Computed values

Compound & Space group & System & Functional & Remark & Result & experiment \\
\hline
MnNiAl2 & P-3m1 & - & r2SCAN meta-GGA & - & largest local moment 3.34 μB; J$_s$ 0.00 T; absolute DOS spin polarization at E$_F$ 0.00 %; energy advantage of parallel spin alignment over the best alternative arrangement -142 meV per magnetic atom & Ni0.5Mn0.5Al (alloy, Pm-3m): saturation moment per atom = 0.385 μB (4 K, vibrating sample magnetometry) \\
AlNi$_2$Si & Fm$\bar{3}$m, No. 225 & - & r2SCAN meta-GGA & - & total magnetic moment per atom 0.00 Bohr magnetons per atom & - \\
CHfZr & F$\bar{4}$3m, No. 216 & - & r2SCAN meta-GGA & - & E$_f$ -0.75 eV/atom & - \\
dilithium cuprate & Immm, No. 71 & (011) surface plane & r2SCAN+U+rVV10 & - & surface formation energy 1.47 J/m2 & - \\
AlGe$_2$KP$_4$ & I$\bar{4}$m2, No. 119 & - & HSE06 hybrid DFT & - & theoretical energy gap 0.00 eV & - \\
Co$_3$CuSi$_4$ & R3, No. 146 & - & r2SCAN meta-GGA & - & bulk modulus B 221 GPa & - \\
GeO$_5$Tm$_2$ & P2$_1$/c, No. 14 & - & HSE06 hybrid DFT & - & E$_f$ -3.08 eV/atom & - \\
AlCuN$_4$Si$_2$ & I$\bar{4}$, No. 82 & - & r2SCAN+rVV10 & - & E$_f$ -1.13 eV/atom & - \\
Ag$_2$B$_2$LuNaPt$_6$ & P6/mmm, No. 191 & - & r2SCAN meta-GGA & - & density 13.48 g cm⁻³; energy above the convex hull of competing phases 35 meV atom⁻¹; cohesive energy per atom 5.37 eV/atom; DOS at the Fermi level 0.24 per eV per atom & - \\
trizirconium tetranitride & C2/m, No. 12 & spin-unpolarized & r2SCAN meta-GGA & - & E$_f$ -1.60 eV/atom & - \\
Heusler ScPd2Sn & Fm-3m & - & r2SCAN, for its lowest face & - & surface energy γ 1.21 J/m2; work function 4.01 eV & - \\
B$_4$CdNi$_5$ & C2/m, No. 12 & - & r2SCAN meta-GGA & - & density 8.06 g cm⁻³; energy above the convex hull of competing phases 40 meV atom⁻¹; cohesive energy per atom 5.12 eV/atom; DOS at the Fermi level 0.35 per eV per atom & - \\
Y5Si3N9 & Cmce & - & r2SCAN meta-GGA & - & total magnetic moment per atom 0.00 Bohr magnetons per atom & - \\
MgCdSe2 & I-42d & - & r2SCAN+rVV10 & - & cell volume per atom 27.2 A^3/atom & - \\
Ba$_4$CuNiO$_{12}$Ti$_2$ & C2/m, No. 12 & - & r2SCAN meta-GGA & - & cell volume per atom 13.5 A^3/atom & - \\
Ni6IrZn3Ga2 & P1 & (001) surface & r2SCAN meta-GGA & on the NiIrZnGa side of (001), C next to Ir, H to Ir and Ni & r2SCAN dissociative adsorption energy of CH$_4$ (adjacent fragments) -0.05 eV & - \\
monoclinic tungstia & P2$_1$/c, No. 14 & - & HSE06 hybrid DFT & - & theoretical smallest direct gap 2.93 eV & smallest direct gap = 3.5 eV (direct optical gap, photoelectrochemical) \\
AuBN$_2$Pd$_2$Ti$_3$ & P$\bar{3}$m1, No. 164 & - & r2SCAN meta-GGA & - & E$_f$ -1.12 eV/atom & - \\
RaBa3O4 & Pm-3m & (210) surface & DFT-LDA & - & surface formation energy 0.61 J/m2 & - \\
Co$_7$Ge$_4$Ti$_4$ & P$\bar{4}$3m, No. 215 & - & r2SCAN meta-GGA & - & largest local moment 1.27 μB; J$_s$ 0.34 T; absolute DOS spin polarization at E$_F$ 43 %; energy advantage of parallel spin alignment over the best alternative arrangement 19 meV per magnetic atom & - \\
CN$_3$U$_4$ & R$\bar{3}$m, No. 166 & - & r2SCAN meta-GGA & - & E$_f$ -1.20 eV/atom & - \\
IrMgNi & Cmcm, No. 63 & - & r2SCAN meta-GGA & the magnetic order is undecided & total magnetic moment per atom 0.00 Bohr magnetons per atom & - \\
Nb2N3 & Fddd & (100) surface & r2SCAN meta-GGA & - & WF 3.77 eV & - \\
Co$_4$Si$_4$Zr$_3$ & Immm, No. 71 & - & r2SCAN meta-GGA & - & E$_f$ -0.77 eV/atom & - \\